crystal  symmetry  system  method  remark  result  experiment
KGdSiTe4  P21  -  r2SCAN+rVV10  the magnetic order is undecided  magnetic moment 1.00 μB/atom  -
LiMoO2  #11  -  r2SCAN  -  shear modulus 100 GPa; Young's modulus 249 GPa  -
Sc5NiSi2  #63  -  PBE  -  volume 19.4 Å³/atom  -
Ag2NiCl6  #12  -  r2SCAN  -  density 4.16 g/cm³; energy above competing phases 76 meV/atom; cohesive energy 2.66 eV/atom  -
LuBi3O4Se2  Amm2  -  HSE06+D3  -  formation energy -1.56 eV/atom  -
Cs2Zn3SnAs4  P42/mcm  -  r2SCAN+rVV10  -  theoretical band gap 0.00 eV  -
CoS  #136  -  r2SCAN  -  largest atomic moment 2.12 μB; magnetisation 0.00 T; lead of parallel spins over the best other order -202.5 meV per magnetic atom  -
Y2RhPd  #225  (331) facet  r2SCAN  -  surface energy 1.28 J/m2  -
Li2MgSi  #216  -  HSE06  -  theoretical band gap 0.46 eV  -
LaP3O9·3H2O  #174  -  r2SCAN+rVV10  -  formation energy -2.07 eV/atom  -
LiTiCl3  #161  -  r2SCAN+U+rVV10  -  largest atomic moment 1.57 μB; magnetisation 0.23 T; lead of parallel spins over the best other order 3.4 meV per magnetic atom  -
Y2MnRuO6  #14  -  r2SCAN  -  formation energy -2.72 eV/atom  -
UOs2Si2  #139  -  r2SCAN  -  density 13.44 g/cm³; energy above competing phases -91 meV/atom; cohesive energy 6.89 eV/atom; states at Fermi level 0.61 per eV per atom  -
CaCO3  #160  -  HSE06  -  magnetic moment 0.00 μB/atom  -
C20Sb3O2F5  #1  -  r2SCAN+rVV10  -  theoretical band gap 0.20 eV  -
CaSm3C  #221  -  r2SCAN  4f moments left out  magnetic moment 0.20 μB/atom  -
Sc3Fe2Si3  #63  -  r2SCAN  -  density 4.29 g/cm³; energy above competing phases 0 meV/atom; cohesive energy 5.10 eV/atom; states at Fermi level 0.35 per eV per atom  -
Ra3BaSi2O4  #11  -  r2SCAN  -  shear modulus 23 GPa; Young's modulus 58 GPa  -
LiV3O6  #8  -  r2SCAN  -  density 4.36 g/cm³; energy above competing phases 12 meV/atom; cohesive energy 5.89 eV/atom  -
YOs3Si2  #191  -  PBE  -  magnetic moment 0.00 μB/atom  -
Co6NiIr  #225  -  r2SCAN  -  magnetic moment 1.64 μB/atom  -
CaZrBi  #129  -  r2SCAN  -  magnetic moment 0.00 μB/atom  -
As2O3  P21  -  r2SCAN+D4  -  magnetic moment 0.00 μB/atom  -
Mg3SbAs  #62  -  r2SCAN+rVV10  -  magnetic moment 0.00 μB/atom  -
MnBe4P  #216  -  r2SCAN  -  magnetic moment 0.00 μB/atom  -
Rh2TiSi  Pnma  -  PBE  -  formation energy -0.84 eV/atom  -
BaFeH8  #119  -  r2SCAN  -  magnetic moment 0.00 μB/atom  -
NbGaSi  #153  -  r2SCAN  -  formation energy -0.34 eV/atom  -
TaIrSi  #62  -  PBE  -  volume 14.9 Å³/atom  volume 14.64 Å³/atom (diffraction)
LiPt2  Fd-3m  -  r2SCAN  -  density 13.14 g/cm³; energy above competing phases 74 meV/atom; cohesive energy 4.78 eV/atom; states at Fermi level 0.35 per eV per atom  -
Ag2BaGaTe4  #121  -  r2SCAN  -  shear modulus 14 GPa; Young's modulus 38 GPa  -
Nd3SbO7  #63  -  r2SCANh  -  volume 14.5 Å³/atom  -